Calculated properties

SbNbTe4 (Cmmm, #65) was studied in DFT-PBEsol, where its density equals 6.179 g/cm^3, its nearest-neighbor distance averaged over all atoms equals 2.790 angstrom, its cell parameter a equals 9.931 angstrom, its cell parameter along the b axis equals 9.942 angstrom, its c-axis length equals 3.948 angstrom and its avg. NN distance at the Te site (3 neighbors) equals 2.874 angstrom.
Within DFT-PBEsol, CaCo2PAs (I4mm) is found to have a density of 5.960 g/cm^3, a nearest-neighbor distance averaged over all atoms of 2.383 angstrom, a cell parameter a of 3.868 angstrom, a c-axis length of 9.828 angstrom and an avg. NN distance at the Co site (4 neighbors) of 2.254 angstrom.
Within DFT-PBE, Ba2YNbO6 (Fm-3m) is found to have a density of 5.967 g/cm^3, a nearest-neighbor distance averaged over all atoms of 2.231 angstrom, a cell parameter a of 8.504 angstrom and an avg. NN distance at the Y site (6 neighbors) of 2.245 angstrom. As measured, Ba2YNbO6 (Fm-3m) has a density of 6.11 g/cm³ and a = 8.432 Å (diffraction).
Within DFT (LDA), GaSb2P2As (P3m1, #156) is found to have a density of 4.720 g/cm^3, a nearest-neighbor distance averaged over all atoms of 2.494 angstrom, a cell parameter a of 3.834 angstrom, a c-axis length of 12.44 angstrom and an avg. NN distance at the Sb site (4 neighbors) of 2.764 angstrom.
Hf3Co3GeSi2 (P-6) was studied in DFT-PBEsol, where its density equals 10.85 g/cm^3, its nearest-neighbor distance averaged over all atoms equals 2.495 angstrom, its cell parameter a equals 6.257 angstrom, its c-axis length equals 3.796 angstrom and its avg. NN distance at the Hf site (15 neighbors) equals 2.925 angstrom.
Nb3VWC5 (R3m) was studied in DFT-r2SCAN, where its density equals 8.961 g/cm^3, its nearest-neighbor distance averaged over all atoms equals 2.182 angstrom, its cell parameter a equals 3.115 angstrom, its c-axis length equals 37.94 angstrom and its avg. NN distance at the Nb site (6 neighbors) equals 2.225 angstrom.
Within DFT-PBEsol, TaIrCo2 (P4/mmm, #123) is found to have a density of 16.07 g/cm^3, a nearest-neighbor distance averaged over all atoms of 2.612 angstrom, a cell parameter a of 3.720 angstrom, a c-axis length of 3.668 angstrom and an avg. NN distance at the Ir site (12 neighbors) of 2.618 angstrom.
Within DFT-PBE, Sr6SnPbO2 (Fm-3m, #225) is found to have a density of 5.233 g/cm^3, a nearest-neighbor distance averaged over all atoms of 2.813 angstrom, a cell parameter a of 10.39 angstrom and an avg. NN distance at the Sr site (2 neighbors) of 2.597 angstrom.
ordered Sn2.5Ge0.5C2 (Imm2, #44) was studied in DFT-r2SCAN, where its density equals 6.534 g/cm^3, its nearest-neighbor distance averaged over all atoms equals 2.238 angstrom, its cell parameter a equals 3.695 angstrom, its cell parameter along the b axis equals 18.72 angstrom, its c-axis length equals 5.249 angstrom and its d_avg (Sn site to first-shell neighbours) equals 2.222 angstrom.
Within DFT-PBEsol, CsLaHf2Se6 (P-6m2, #187) is found to have a density of 6.965 g/cm^3, a nearest-neighbor distance averaged over all atoms of 2.816 angstrom, a cell parameter a of 7.013 angstrom, a c-axis length of 6.172 angstrom and an avg. NN distance at the Hf site (6 neighbors) of 2.645 angstrom.
SrAl2PbO6 (P4/mmm, #123) was studied in DFT-PBE, where its density equals 6.619 g/cm^3, its nearest-neighbor distance averaged over all atoms equals 2.065 angstrom, its cell parameter a equals 3.827 angstrom, its c-axis length equals 7.620 angstrom and its avg. NN distance at the Pb site (12 neighbors) equals 2.682 angstrom.
Within DFT-PBEsol, NiCr2O4 (Fd-3m) (-0.75% uniaxial strain along [001]) is found to have a density of 5.431 g/cm^3, a nearest-neighbor distance averaged over all atoms of 1.949 angstrom, a shortest Cr–X distance (X in the first shell) of 1.960 angstrom, a largest Cr–ligand distance in the first coordination shell of 1.964 angstrom and an average lateral strain of 0.328 %. Experimentally, unstrained NiCr2O4 (spinel, Fd-3m) has a density of 5.27 g/cm³.
Within DFT-PBEsol, MgCo6Sn6 (P6/mmm) is found to have a density of 8.947 g/cm^3, a nearest-neighbor distance averaged over all atoms of 2.615 angstrom, a cell parameter a of 5.287 angstrom, a c-axis length of 8.358 angstrom and a d_avg (Sn site to first-shell neighbours) of 2.651 angstrom.
Within DFT-PBE, Ga5BAs6 (Cm) is found to have a density of 5.083 g/cm^3, a nearest-neighbor distance averaged over all atoms of 2.324 angstrom, a cell parameter a of 6.860 angstrom, a cell parameter along the b axis of 11.90 angstrom, a c-axis length of 6.858 angstrom and an angle β between the conventional lattice vectors a and c of 109.3 °.
TaBSn2 (P3m1) was studied in DFT-r2SCAN, where its density equals 8.506 g/cm^3, its nearest-neighbor distance averaged over all atoms equals 2.430 angstrom, its cell parameter a equals 3.922 angstrom, its c-axis length equals 6.289 angstrom and its d_avg (Sn site to first-shell neighbours) equals 2.719 angstrom.
CsCl-type AlPd (uniaxial [110] strain of -0.8%) was studied in DFT-PBEsol, where its density equals 7.878 g/cm^3, its nearest-neighbor distance averaged over all atoms equals 2.628 angstrom, its shortest Pd–X distance (X in the first shell) equals 2.628 angstrom, its largest Pd–ligand distance in the first coordination shell equals 2.639 angstrom and its average lateral strain equals 0.317 %. When unstrained AlPd (cubic, Pm-3m) is measured, the density is 7.812 g/cm³ (phase stable above 1128 K, X-ray).